Computed values

r2SCAN+D3(BJ) gives octahydridosilsesquioxane (Si2O3H2) [R-3] a V/N of 12 Å3/atom. Measurements on it find a volume of 12.80 Å³/atom (29 K, diffraction).

r²SCAN gives yttrium tantalate (YTaO4) [#115] (remark: doubtful) an average electron effective mass of 0.74 mₑ.

PBEsol predicts that wurtzite zinc sulfide [#186] (under biaxial strain of +3% in the (11-20) plane, other dimensions fixed) has a mean nearest-neighbour (NN) spacing of 2.357 angstrom, a shortest Zn–neighbor distance in the first coordination shell of 2.357 angstrom and a longest center-to-vertex distance in the Zn coordination polyhedron of 2.380 angstrom.

HSE06 gives CdF8H4Mg [#22] a V/N of 9 Å3/atom.

MACE-MPA-0 (machine-learned potential) gives AgPd2Sb [#123] a VRH shear modulus G of 21.83 GPa, an aggregate Young's modulus Y (VRH) of 61.40 GPa, a c11 of 167.8 GPa, a c12 of 64.43 GPa, a c13 of 102.8 GPa and a c33 of 115.8 GPa.

PBEsol gives Pd5Hg [C2/m] a mean distance between the mercury site and the 12 closest atoms of 2.791 angstrom.

r2SCAN+rVV10 gives C12H20CoN2O12 [#12] (pressure: 0.5 GPa) (remark: doubtful: it relaxed to a cell whose proportions differ from the given one's by over 8%) a V/N of 9 Å3/atom. Measurements on C12H20CoN2O12 (C2/m) at ambient pressure find a volume of 9.18 Å³/atom (293 K, diffraction).

rev-vdW-DF2 predicts that PtS3Se3Sn2 [#156] (-0.8% equibiaxial strain in (0001)) has a total energy per atom referenced to zero strain of 1.286 meV/atom and a mean in-plane stress σ∥ (positive = tensile) of -1.127 GPa.

PBEsol predicts that InKMo2O8 [#164] (remark: doubtful) has a hole eff. mass (directional harmonic avg.) of 2.857 mₑ.

r2SCAN+D3(BJ)-ATM predicts that C13H10N4Se5 [#5] has a V/N of 13 Å3/atom.

r2SCAN+D3(BJ) gives HfPt2S8Ti [#10] (remark: doubtful) an average electron effective mass of 0.50 mₑ.

r2SCAN+rVV10 gives NbSnPtTe6 [R3] (remark: doubtful) an electronic density of states near the Fermi level (within about 0.2 eV) of 0.455 states/eV per atom.